DFT results

Formula, Symmetry, Theory, Remark, Bulk over shear modulus, Longitudinal sound speed [km/s], Transverse sound speed [km/s], Mean sound speed [km/s], Debye temperature [K], Minimum lattice thermal conductivity [W/(m K)], lab value
C8H12N2O3, No. 2, r2SCAN+rVV10, -, 3.03, 3.73, 1.79, 2.01, 294, 0.98, -
Hf4AuC3, P63/mmc, r²SCAN, "metallic, and in good metals electrons carry most of the heat", 1.94, 4.91, 2.71, 3.02, 370, 0.97, -
CaLaMnNbO6, No. 7, r2SCAN+U, -, 2.29, 6.58, 3.46, 3.86, 492, 1.4, -
kieserite-type FeSO4·H2O, -, r2SCAN+U, -, 2.08, 5.25, 2.84, 3.17, 435, 1.3, -
Y4PdS3, Cmmm, r²SCAN, "metallic, and in good metals electrons carry most of the heat", 1.92, 5.29, 2.93, 3.27, 347, 0.79, -
Ti2Fe2Rh2InGa, No. 115, r²SCAN, "metallic, and in good metals electrons carry most of the heat", 2.46, 5.35, 2.75, 3.08, 376, 1.0, -
Zn2InSbO6, R3, r²SCAN, -, 2.50, 6.45, 3.30, 3.69, 489, 1.4, -
A15 Nb3Ga, -, r²SCAN, "metallic, and in good metals electrons carry most of the heat", 4.41, 5.15, 2.15, 2.43, 281, 0.79, "longitudinal speed of sound = 5.87 km/s (300 K), Debye temperature = 280 K (calorimetric, low-temperature specific heat)"
Sc3AgGa, No. 63, r²SCAN, "metallic, and in good metals electrons carry most of the heat", 1.96, 5.09, 2.81, 3.13, 340, 0.79, -
SrCu3Hf4O12, Im-3, r²SCAN, -, 2.01, 6.42, 3.51, 3.91, 514, 1.5, -
Ca2LaAlO, P4/mmm, r²SCAN, "metallic, and in good metals electrons carry most of the heat", 1.37, 5.71, 3.47, 3.84, 398, 0.86, -
Cu6MnTaSe8, No. 216, r²SCAN, -, 1.67, 3.37, 1.94, 2.16, 228, 0.51, -
BaRh6Ge4, P-6m2, r²SCAN, "metallic, and in good metals electrons carry most of the heat", 2.28, 5.24, 2.76, 3.08, 363, 0.94, -
CaCrF6, R-3, r2SCAN+U, -, 0.76, 3.35, 2.32, 2.52, 309, 0.75, -
C11H8Cl2N2OZn, No. 15, r2SCAN+rVV10, -, 2.25, 3.56, 1.88, 2.10, 278, 0.80, -
CuCoHfS4, No. 74, r²SCAN, -, 2.34, 5.24, 2.73, 3.06, 349, 0.88, -